Calculated properties

| Crystal | Space group | Case | experiment | Method | Remark | Result |
|---|---|---|---|---|---|---|
| La4GePTe2 | Imma | Imma order with 62% unlike pairs | - | MACE-MPA-0 (machine-learned potential) | - | G_Hill 33.54 GPa; Young's modulus E in the Hill approximation 84.10 GPa; highest Gamma-point phonon wavenumber of the calculated cell 220.7 1/cm; total-energy difference E − E(ordered P2/m) 33.33 meV atom⁻¹; VRH Poisson's ratio 0.254; polycrystalline longitudinal sound velocity 4.115 km/s |
| NbV5 | Cmmm, No. 65 | -0.5% equibiaxial strain in (001) | - | PET-OMAD-S (machine-learned potential) | - | energy difference ΔE with respect to the unstrained lattice 0.427 meV atom⁻¹; mean in-plane normal stress in the tension-positive convention -0.996 GPa |
| K2BaTa2O7 | I4/mmm | - | - | GGA-PBEsol | - | cell volume per atom 14.6 A^3/atom |
| ZrSeS4 | P2/m | - | - | rev-vdW-DF2 | - | bulk modulus B0 36 GPa |
| Ga7P5Sb2 | R3m, No. 160 | - | - | r²SCAN | - | ΔEf -0.36 eV/atom |
| VSi2C3 | Cmc21, No. 36 | in the MoSi2C3 lattice | - | r²SCAN | - | DOS near EF (about ±0.4 eV) 0.297 states/eV per atom; spin polarization near EF 94.16 %; largest atomic spin magnetic moment 1.055 μ_B |
| IrMoO5 | Amm2 | at 2 GPa | - | PBEsol+DMFT | - | maximum long-time d-shell magnetic moment in the paramagnetic phase 0.058 μ_B; maximum short-time (τ = 0) d-shell moment 1.581 μ_B; quasiparticle mass enhancement 1.037 |
| HfNbCS | P3m1, No. 156 | - | - | r²SCAN | - | DOS near EF (about ±0.4 eV) 0.323 states/eV per atom; total-energy difference E − E(ordered P-6m2) 3.556 meV atom⁻¹ |
| FeCo2 | Cmmm, No. 65 | - | - | GGA-PBEsol | not the ground state | ΔEf 0.10 eV/atom |
| Ca5Pt2Sn | I4/mcm, No. 140 | in the Sr5Pt2Sn lattice | - | SevenNet-l3i5 (machine-learned potential) | - | bulk modulus B0 15 GPa |
| Mo3Ir2NiSi3 | P3m1, No. 156 | in the Mo3Co2NiSi3 lattice | - | LAK | - | DOS near EF (about ±0.2 eV) 0.422 states/eV per atom |
| Hf3Pt2NiAl3 | P-62m, No. 189 | - | - | r²SCAN | - | cell volume per atom 16.8 A^3/atom |
| ZrNbSi2P2 | P4mm, No. 99 | - | - | PET-OMAD-S (machine-learned potential) | - | ΔEf -0.86 eV/atom |
| BaRhRuSn2 | P4/nmm, No. 129 | - | - | PBEsol+DMFT | - | maximum long-time d-shell magnetic moment in the paramagnetic phase 0.119 μ_B; maximum short-time (τ = 0) d-shell moment 1.431 μ_B; quasiparticle mass enhancement 1.135 |
| HfPdAu | I4mm | on the lattice of HfPdCu | - | r²SCAN | - | nearest-neighbor distance averaged over all atoms 2.749 Å; ⟨d⟩ from the Au site to its 10 NNs 2.774 Å |
| C16H8Br8GaS4Se8 | C2/c, No. 15 | +1% uniaxial strain parallel to [001] | - | r²SCAN+D3(BJ)-ATM | - | DOS near EF (about ±0.4 eV) 0.069 states/eV per atom |
| In7PAs4Sb2 | R3m, No. 160 | +4.5% equibiaxial strain in (10-10) | - | PET-OMat-S (machine-learned potential) | - | energy difference ΔE with respect to the unstrained lattice 30.86 meV atom⁻¹; mean in-plane normal stress in the tension-positive convention 3.348 GPa |
| PtIrCu2Al2 | Fmm2 | - | - | r²SCAN | - | ΔEf -0.16 eV/atom |
| HfPtSe4 | C2/m | - | - | PET-OMAD-S (machine-learned potential) | doubtful: it includes the strain energy of another functional's geometry | ΔEf -0.77 eV/atom |
| manganese aluminum boride MAB phase | Cmmm, No. 65 | biaxially strained by +2.4% in the (100) plane, cell otherwise fixed | unstrained Mn2AlB2 (Cmmm): band gap = 0 eV (metallic, no gap) | HSE | - | calculated bandgap 0.00 eV |
| Na2ScSbSe2S2 | P2/m, No. 10 | - | - | optPBE-vdW | - | cell volume per atom 23.5 A^3/atom |
| silver dimolybdate | P-1, No. 2 | -2% equibiaxial strain in (100) | unstrained Ag2Mo2O7 (P-1): band gap = 2.63 eV (diffuse reflectance) | r²SCANh | - | calculated bandgap 3.11 eV |
| TaPt3Se8 | C2/m, No. 12 | +1.6% uniaxial strain parallel to [001] | - | r²SCAN+D3(BJ) | - | largest Ta–ligand distance in the first coordination shell 2.606 Å; mean transverse strain ε_trans -0.709 % |
| YPt5As | P4/mmm, No. 123 | - | - | HSE | doubtful: it includes the strain energy of another functional's geometry | ΔEf -0.92 eV/atom |
| C8H2Cl4O4 | C2/m, No. 12 | under an applied pressure of 4.5 GPa | - | r²SCAN | doubtful | electron effective mass 1.99 m_e |
| B2CS | I-42d | - | - | r²SCAN | - | cell volume per atom 8.8 A^3/atom |
| BaAg2SiTe3Se | Cmm2, No. 35 | - | - | r²SCAN | - | electron effective mass 0.23 m_e |
| UFe2Si2 | I4/mmm, No. 139 | - | - | GGA-PBEsol | - | net magnetic moment μ 0.06 μ_B/atom |
| Ti3Pt2NiSi3 | P3m1, No. 156 | - | - | DFT-LDA | doubtful: it includes the strain energy of another functional's geometry | ΔEf -0.90 eV/atom |
| ordered Sn0.5Si0.375Ge0.125 | P3m1, No. 156 | biaxially strained by +1.5% in the (0001) plane, cell otherwise fixed | - | HSE | - | calculated Eg^dir 0.588 eV; energy difference ΔE with respect to the unstrained lattice 5.893 meV atom⁻¹; mean in-plane normal stress in the tension-positive convention 2.287 GPa |
| Sr3Bi2Se6 | R-3m, No. 166 | - | - | BEEF-vdW | doubtful: it includes the strain energy of another functional's geometry | ΔEf -1.31 eV/atom |
| C22H14N2 | P21/c, No. 14 | - | - | rVV10 | - | electron effective mass 1.45 m_e |